First-principles data

When monoclinic BiCo₂CuO₄ [C2/m, monoclinic] is calculated with PBE+U (remark: doubtful), the density of states within about 0.2 eV of the Fermi level is 0.262 states/eV per atom.

When hexagonal Co₃Ti₃GeSi₂ [P6̄2m, hexagonal] is calculated with WC, the density of states within about 0.2 eV of the Fermi level is 0.737 states/eV per atom.

We ran rev-vdW-DF2 on tetragonal ordered Mg₀.₅Cd₀.₅Se [P4mm, tetragonal] and found that its density of states within about 0.2 eV of the Fermi level is 0.145 states/eV per atom.

When orthorhombic HfWO₄ [Cmmm, orthorhombic] is calculated with PW91, the density of states within about 0.2 eV of the Fermi level is 0.760 states/eV per atom.

When tetragonal SiGa [I4̄m2, tetragonal] is calculated with AM05, the density of states within about 0.2 eV of the Fermi level is 0.415 states/eV per atom and the mean Fermi velocity is 11.94 10⁵ m/s.

We ran PBE on a two-dimensional (2D) nanosheet of vanadium(III) oxybromide and found that its density of states within about 0.2 eV of the Fermi level is 0.769 states/eV per atom, its spin polarisation near the Fermi level is 99.95 % and its largest spin moment on one atom is 1.848 μB.

When orthorhombic V₃B₄ [Immm, orthorhombic] (+2% biaxial strain in the (010) plane) is calculated with PBEsol, the density of states within about 0.2 eV of the Fermi level is 0.408 states/eV per atom, the energy relative to the unstrained cell is 13.58 meV/atom and the mean in-plane stress, positive in tension is 12.73 GPa.

We ran rVV10 on AsSb3 [Cm] (-0.5% biaxial strain in the (100) plane) (remark: doubtful) and found that its density of states within about 0.2 eV of the Fermi level is 0.104 states/eV per atom.

When orthorhombic ordered Sn₀.₅Si₁.₅GeC [Pmm2, orthorhombic] is calculated with PW91+SOC, the density of states within about 0.2 eV of the Fermi level is 0.270 states/eV per atom.

When FeCoPt2 [Fm-3m] is calculated with PBE (remark: not the ground state), the density of states within about 0.2 eV of the Fermi level is 1.330 states/eV per atom, the mean Fermi velocity is 2.620 10⁵ m/s, the spin polarisation near the Fermi level is -81.51 % and the largest spin moment on one atom is 2.958 μB.

We ran LDA on V3S4Se2 [P-3m1] (+1.5% uniaxial strain along [11-20]) and found that its density of states within about 0.2 eV of the Fermi level is 0.787 states/eV per atom and its largest spin moment on one atom is 0.035 μB.

When L12 Au₃Fe is calculated with PBE (remark: not the ground state), the density of states within about 0.2 eV of the Fermi level is 1.412 states/eV per atom, the spin polarisation near the Fermi level is -78.72 % and the largest spin moment on one atom is 3.016 μB. In experiments on Au3Fe (alloy, Fm-3m), the ordered moment is 3 μB (for Fe, SQUID magnetometry).

When a sheet of YVS6 (+4.8% biaxial strain in its plane) is calculated with PBEsol, the density of states within about 0.2 eV of the Fermi level is 0.391 states/eV per atom, the spin polarisation near the Fermi level is 65.97 % and the largest spin moment on one atom is 0.729 μB.

We ran PBEsol on tetragonal Pt₃Co₃Fe₂ [P4̄m2, tetragonal] (+1.6% biaxial strain in the (001) plane) and found that its density of states within about 0.2 eV of the Fermi level is 0.827 states/eV per atom, its spin polarisation near the Fermi level is -50.54 % and its largest spin moment on one atom is 3.052 μB.

We ran PBE on orthorhombic Sn₈AgPd [C222, orthorhombic] and found that its density of states within about 0.2 eV of the Fermi level is 0.448 states/eV per atom.

When cubic YAg₂ [Fd3̄m, cubic] is calculated with LDA, the density of states within about 0.2 eV of the Fermi level is 0.870 states/eV per atom.

When tetragonal V₂AgLaO₆ [P4/mmm, tetragonal] (at 8 GPa) is calculated with PBEsol, the density of states within about 0.2 eV of the Fermi level is 0.353 states/eV per atom, the spin polarisation near the Fermi level is 12.31 % and the largest spin moment on one atom is 0.576 μB.

When cubic Zn₂AgMg [Fm3̄m, cubic] (at 8 GPa) is calculated with LDA, the density of states within about 0.2 eV of the Fermi level is 0.217 states/eV per atom and the mean Fermi velocity is 12.85 10⁵ m/s.

When rhombohedral AlCu [R3̄m, rhombohedral] is calculated with WC, the density of states within about 0.2 eV of the Fermi level is 0.340 states/eV per atom and the mean Fermi velocity is 8.943 10⁵ m/s.

When fcc silver is calculated with WC, the density of states within about 0.2 eV of the Fermi level is 0.263 states/eV per atom, the mean Fermi velocity is 14.18 10⁵ m/s, the elastic constant C11 is 153.7 GPa, the elastic constant C12 is 119.7 GPa and the elastic constant C44 is 66.08 GPa. In experiments on Ag (Fm-3m), the C11 is 124 GPa (fcc, 298 K), the C12 is 97.3 GPa and the C44 is 46.1 GPa.

We ran LDA on rhombohedral ordered Si₀.₅Ge₀.₂Sn₀.₃ [R3m, rhombohedral] (remark: doubtful) and found that its density of states within about 0.2 eV of the Fermi level is 0.110 states/eV per atom.

When Pd2Ge [P63/mmc] (at 10 GPa) is calculated with WC, the density of states within about 0.2 eV of the Fermi level is 0.464 states/eV per atom.

We ran r2SCAN on cubic AlAgLi₂ [F4̄3m, cubic] and found that its density of states within about 0.2 eV of the Fermi level is 0.306 states/eV per atom and its mean Fermi velocity is 10.52 10⁵ m/s.

When γ-molybdenum monocarbide (at 10 GPa) is calculated with PBE, the density of states within about 0.2 eV of the Fermi level is 0.206 states/eV per atom, the mean Fermi velocity is 5.773 10⁵ m/s and the enthalpy relative to the NiAs type structure is -163.1 meV/atom.

When hexagonal Zn₂Ca [P6/mmm, hexagonal] (-1% biaxial strain in the (0001) plane) is calculated with PBE+D3(BJ), the density of states within about 0.2 eV of the Fermi level is 0.667 states/eV per atom and the mean Fermi velocity is 6.329 10⁵ m/s.

When Ni2GeSi [Pmc21] (-3% biaxial strain in the (001) plane) is calculated with WC, the density of states within about 0.2 eV of the Fermi level is 0.276 states/eV per atom, the energy relative to the unstrained cell is 13.39 meV/atom and the mean in-plane stress, positive in tension is -6.224 GPa.

We ran PBE on orthorhombic VTaCN [Pmm2, orthorhombic] (at 4 GPa) and found that its density of states within about 0.2 eV of the Fermi level is 0.715 states/eV per atom and its mean Fermi velocity is 2.651 10⁵ m/s.

We ran PBEsol on tetragonal SnRuSr₂O₆ [P4/mmm, tetragonal] and found that its density of states within about 0.2 eV of the Fermi level is 0.413 states/eV per atom and its largest spin moment on one atom is 0.001 μB.

When gray tin (tin) is calculated with BLYP, the density of states within about 0.2 eV of the Fermi level is 0.129 states/eV per atom, the shear modulus (Hill average) is 17.34 GPa, the Young's modulus (Hill average) is 43.05 GPa, the elastic constant C44 is 21.56 GPa, the transverse speed of sound in a polycrystal is 1.875 km/s and the elastic Debye temperature is 181.1 K. When it is measured, the C44 is 36 GPa (gray tin (α), single crystal) and the Debye temperature is 210 K (gray, calorimetric, low-temperature limit). When Sn (I41/amd) is measured, the Young's modulus is 55 GPa (polycrystal, rolled) and the transverse speed of sound is 1.67 km/s (293 K, isotropic solid). When Sn (tetragonal, I41/amd) is measured, the shear modulus is 20.38 GPa (polycrystal).

We ran PBEsol on hexagonal ordered Ta₀.₅Nb₀.₅Co₃ [P6̄m2, hexagonal] and found that its density of states within about 0.2 eV of the Fermi level is 0.946 states/eV per atom.

When tetragonal Fe₂KAs₂ [I4/mmm, tetragonal] is calculated with r2SCAN, the density of states within about 0.2 eV of the Fermi level is 0.597 states/eV per atom, the spin polarisation near the Fermi level is -25.86 % and the largest spin moment on one atom is 1.384 μB.

When rhombohedral ordered Hf₀.₆Ti₀.₄N [R3̄m, rhombohedral] (-0.75% biaxial strain in the (0001) plane) is calculated with PBEsol, the density of states within about 0.2 eV of the Fermi level is 0.331 states/eV per atom, the energy relative to the unstrained cell is 2.048 meV/atom and the mean in-plane stress, positive in tension is -3.918 GPa.